Simulation summary

## monoclinic FeF2 in Cm
DFT (PBE) results
volume: 13.8 Å³/atom
expt.: FeF2 (P42/mnm): volume = 12.17 Å³/atom (diffraction)

## triclinic GeS2Br6F6 in P-1
r2SCAN+D4 results
volume: 24.8 Å³/atom

## trigonal SrMgMnBi2 in P-3m1
r2SCAN meta-GGA results
volume: 31.1 Å³/atom

## PtCrO4 in Cmmm
r2SCAN+U results
volume: 10.3 Å³/atom

## tetragonal Cs3Li2In3Br12 in P-4m2
r2SCAN meta-GGA results
volume: 32.1 Å³/atom

## tetragonal MnNi3H2 in P4/mmm
r2SCAN meta-GGA results
volume: 8.2 Å³/atom

## hexagonal BaReO3 in P63/mmc
r2SCAN meta-GGA results
volume: 13.9 Å³/atom

## orthorhombic BaZn2Sb2 in Pnma
r2SCAN meta-GGA results
volume: 27.9 Å³/atom

## Ca2MnTcO6 in P21/c
r2SCAN meta-GGA results
volume: 10.9 Å³/atom

## cubic ThNiP in P213
r2SCAN meta-GGA results
volume: 18.5 Å³/atom

## tetragonal MgMnSi in P4/nmm
r2SCAN+rVV10 results
volume: 16.5 Å³/atom

## trigonal BaMg2FeH6 in P-3m1
r2SCAN meta-GGA results
volume: 12.3 Å³/atom

## hexagonal PuOF2 in P63/mmc
r2SCAN+rVV10 results
volume: 11.8 Å³/atom

## tetragonal PtAgIn3Al in P4/nmm
r2SCAN meta-GGA results
volume: 21.5 Å³/atom

## tetragonal K2AlF5 in P4/mmm
r2SCAN meta-GGA results
volume: 16.0 Å³/atom
expt.: volume = 16.45 Å³/atom (diffraction)

## RuPb2H6 in Fm-3m
r2SCANh results
volume: 11.7 Å³/atom